Q: What does r2SCAN, of the electrons alone, at long wavelengths give for Na2SiO3 (sodium metasilicate) (Cc)?
A: The birefringence δ is 0.023 and the index of refraction is 1.550.
In the lab, Na2SiO3 (Cmc21) shows a refractive index of 1.52 (at 589 nm).

Q: What does r2SCAN, of the electrons alone, at long wavelengths give for Zr2O3(CNO)2 (P-1)?
A: The birefringence δ is 0.305 and the index of refraction is 1.855.

Task: estimate the r2SCAN, of the electrons alone, at long wavelengths result for phenakite-type Be2GeO4.
Answer: birefringence δ 0.018 and index of refraction 1.727
Measurements on Be2GeO4 (R-3) find a refractive index of 1.72 (powder, at 589 nm, in the basal plane, grain immersion in white light).

Task: estimate the HSE06, of the electrons alone, at long wavelengths result for Hf7O10F8 (Pc).
Answer: birefringence δ 0.179 and index of refraction 1.762